Calculated properties

Formula  Space group  System  Functional  Remark  Result  measured
L12 Pt₃Ag  Pm3̄m  +2.4% (001) biaxial strain, out-of-plane dimension fixed  EAM (force field)  -  lowest zone-center optical phonon frequency (negative if imaginary) 73.80 1/cm  -
monoclinic Na₄LiInO₄  C2  -  r²SCAN+D3(BJ)-ATM  doubtful: it includes the strain energy of another functional's geometry  mixing enthalpy with respect to C2/m Li₅InO₄ and C2/m Na₅InO₄ 31.12 meV atom⁻¹  -
tetragonal MgCdTe₂  P4̄m2  under biaxial strain of -1.2% in the (001) plane  HSE06  -  theoretical bandgap energy 2.31 eV  -
NaAsCO  R-3  -  HSE06  -  theoretical bandgap energy 2.47 eV  -
tetragonal CsLiO  P4/nmm  -  LDA  -  theoretical bandgap energy 1.62 eV  -
ScTiIrGa  P4mm  -  PBEsol  without LO-TO splitting  top zone-centre optical mode 288 1/cm  -
NbTaMo4  Cmmm  -  HSE06  -  lowest zone-center optical phonon frequency (negative if imaginary) 166.7 1/cm  -
rhombohedral Ba₂IrCu  R3m  P = 2 GPa  r2SCAN  -  lowest zone-center optical phonon frequency (negative if imaginary) 58.01 1/cm  -
trigonal ZrTaSnS₆  P3m1  P = 3 GPa  LDA  -  volume 19.0 Å³ per atom  -
monoclinic Zn₇Se₄S₂Te  Cm  -  HSE06  -  theoretical bandgap energy 1.90 eV  -
TaSi2C3  P3m1  -  MACE-MPA-0 (machine-learned potential)  -  ΔH_f -0.05 eV per atom  -
SrAg2Se2  P-3m1  -  PBEsol+SOC  doubtful: the gap is so narrow that the bands may be inverted  directionally averaged hole effective mass (harmonic mean) 0.129 m_0  -
monoclinic Be₄S₃O  Cm  -  PBEsol  -  directionally averaged hole effective mass (harmonic mean) 0.569 m_0; frequency of the highest optical mode at Γ in the computed cell 722.7 1/cm  -
monoclinic Sr₂AlIn₃  Cm  -  PBEsol  -  incompressibility 42 GPa  -
cubic CsGaH₄  F4̄3m  -  PBEsol  -  low-frequency dielectric constant 5.5  -
hexagonal niobium diboride  -  -  TM  -  D(E) averaged from about 0.4 eV below to about 0.4 eV above E_F 0.341 states/eV per atom  -
orthorhombic RhCu₂  Immm  -  PBEsol  -  electron-phonon resistivity at 300 K 8.9 μΩ-cm  -
trigonal Pd₂GaAl₂  P3̄m1  -  r2SCAN  -  electron-phonon resistivity at 300 K 7.6 μΩ-cm  -
rhombohedral KHI₂  R3̄m  -  r2SCAN  -  crystal density 2.651 g/cm^3; mean NN distance 2.321 Å; cell parameter a 5.457 Å; unit-cell edge length c 21.41 Å; mean radius of the first coordination shell around the iodine site 1.907 Å  -
LaAg3Al2  P6/mmm  -  r²SCAN-L  -  D(E) averaged from about 0.4 eV below to about 0.4 eV above E_F 0.577 states/eV per atom  -
trigonal Rb₂AgRhH₆  P3̄m1  -  PBEsol  -  lowest zone-center optical phonon frequency (negative if imaginary) 11.88 1/cm  -
Ti3Mg5  Pmmm  on the lattice of Ti3In5  MACE-MPA-0 (machine-learned potential)  without LO-TO splitting  top zone-centre optical mode 269 1/cm  -
gamma-germanium(IV) nitride  -  +1% [001] uniaxial strain  PBEsol  -  volume 10.0 Å³ per atom  -
clausthalite (lead(II) selenide)  -  -2.4% [111] uniaxial strain  N12  -  volume 28.8 Å³ per atom  unstrained PbSe (Fm-3m): volume 28.45 Å³/atom (120 K, diffraction)